Calculated properties

Compound & Space group & System & measured & Functional & Remark & Result \\
\hline
VO$_{2}$ & I4$_{1}$/amd & - & - & RPBE & - & average DOS within approximately ±0.2 eV of the Fermi level 0.660 states/eV per atom; spin polarisation in the vicinity of the Fermi level 99.91 %; largest atomic spin magnetic moment 1.083 μB \\
AuAgSn & R3m & - & - & PBEsol & - & E$_{form}$ 0.05 eV/atom \\
Bi-II & - & - & Bi (R-3m): volume 35.39 Å³/atom (diffraction) & MACE-MPA-0 (machine-learned potential) & - & atomic volume 34.8 Å3/atom \\
PdSe & P42/m & - & PdSe (P42/mbc): volume 19.50 Å³/atom (153 K, diffraction) & SevenNet-l3i5 (machine-learned potential) & - & atomic volume 20.6 Å3/atom \\
BaCaSn2O6 & P4/mmm & - & - & rigid-ion Morse (force field) & - & bulk modulus K 156 GPa \\
Zr4AlIn & P-6m2 & - & - & PET-OMAD-S (machine-learned potential) & - & lowest optical phonon frequency at Γ (imaginary shown as negative) 76.48 cm⁻¹ \\
LiAlH4 & P-43m & +0.75% biaxial strain in the (110) plane & - & MACE-MPA-0 (machine-learned potential) & - & E$_{strain}$ 0.113 meV atom⁻¹; average in-plane stress (tensile positive) 0.209 GPa \\
RbKBrI & P4/mmm & (001)-plane biaxial strain: +3.6%, cell clamped out of plane & - & revPBE+D3 & - & calculated lowest direct band-gap energy E$_{dir}$ 4.004 eV \\
BaPbV$_{2}$Se$_{6}$ & P$\bar{6}$m2 & under 6 GPa pressure & - & PBE & - & atomic volume 22.1 Å3/atom \\
TaNbC2 & P4/mmm & -0.75% uniaxial strain along [110] & - & PET-OMat-S (machine-learned potential) & without LO-TO splitting & highest optical phonon frequency at Γ 568 cm⁻¹ \\
TlTiOSe & Pmm2 & - & - & LDA & - & net magnetization 0.00 μB per atom \\
orthorhombic Cu$_{2}$GeSe$_{3}$ & Imm2 & -0.5% equibiaxial strain in (001) & - & PBE & - & average DOS within approximately ±0.2 eV of the Fermi level 0.172 states/eV per atom; E$_{strain}$ 0.256 meV atom⁻¹; average in-plane stress (tensile positive) -0.351 GPa \\
HgSbS$_{2}$ & R$\bar{3}$m & - & - & PBE & - & D$_{calc}$ 6.727 g cm⁻³; mean distance to the closest neighbouring atom 2.833 angstrom; length of lattice vector a 4.020 angstrom; mean bond length between the Hg site and its 6 nearest neighbours 2.981 angstrom \\
Na3Sb & Pmm2 & +2.4% uniaxial strain along [010] & - & r2SCAN & - & longest Na–neighbour distance in the first coordination sphere 3.693 angstrom; mean transverse normal strain -0.590 % \\
TiH2 & P42/mnm & - & TiH2 (Fm-3m): volume 7.42 Å³/atom (diffraction) & PBEsol & - & atomic volume 7.7 Å3/atom \\
NbW3S7Se & P3m1 & - & - & GFN1-xTB (tight binding) & - & bulk modulus K 59 GPa \\
GaInSe$_{3}$ & - & sheet & - & HSE06 & - & electron affinity χ 5.83 eV \\
Hf2GeSiO8 & Cmm2 & +1.8% shear strain between [001] and [100] & - & GLLB-SC & - & conduction-band effective mass 0.60 m_0 \\
Na$_{2}$CoGaO$_{4}$ & C2/m & under uniaxial strain of +0.8% in the [010] direction & - & HSE03 & - & calculated E$_{gap}$ 3.97 eV \\
Cd$_{2}$ZnCl$_{6}$ & - & sheet & - & WC & - & electron affinity χ 3.71 eV \\
HfW$_{2}$TiO$_{8}$ & P2/m & - & - & BLYP & - & average DOS within approximately ±0.4 eV of the Fermi level 0.522 states/eV per atom; spin polarisation in the vicinity of the Fermi level 6.44 %; largest atomic spin magnetic moment 0.300 μB \\
KLiTe$_{2}$ & P6$_{3}$/mmc & under 0.5 GPa pressure & - & PBE & without LO-TO splitting & highest optical phonon frequency at Γ 195 cm⁻¹ \\
YCd4PO4 & P4/mmm & +2.4% biaxial strain in the (001) plane & - & PBE & - & atomic volume 17.5 Å3/atom \\
WTiSi$_{2}$ & Imm2 & under uniaxial strain of +1% in the [001] direction & - & PET-OMat-S (machine-learned potential) & - & atomic volume 14.8 Å3/atom \\
Co$_{3}$Pd$_{3}$Sb$_{2}$ & P4mm & - & - & PET-OMat-S (machine-learned potential) & - & C44 54.03 GPa \\
SnPtSe$_{4}$ & - & sheet, biaxial strain ε$_{∥}$ = +3% & - & PBE & - & electron affinity χ 4.69 eV \\
SnMgGe$_{2}$N$_{4}$ & Cm & -2.4% equibiaxial strain in (001) & - & PET-MAD-S 1.6+D3(BJ) (machine-learned potential) & - & E$_{strain}$ 10.47 meV atom⁻¹; average in-plane stress (tensile positive) -5.692 GPa \\
RbGaF$_{4}$ & I$\bar{4}$m2 & - & - & PBE & - & Debye temperature Θ$_{D}$ from the average sound velocity 170.8 K \\
RhCo$_{3}$ & Cmmm & - & - & MACE-MPA-0 (machine-learned potential) & - & atomic volume 12.0 Å3/atom \\
In$_{4}$TeSe$_{2}$S & P3m1 & - & - & PET-OMat-S+D3(BJ) (machine-learned potential) & - & atomic volume 30.1 Å3/atom \\
MoIrGe$_{2}$ & P2$_{1}$ & - & - & PBE & - & average DOS within approximately ±0.2 eV of the Fermi level 0.646 states/eV per atom \\
Co$_{2}$MnSb & Fm$\bar{3}$m & keeping the Co$_{2}$MnGa lattice & - & PBEsol & - & net magnetization 1.29 μB per atom \\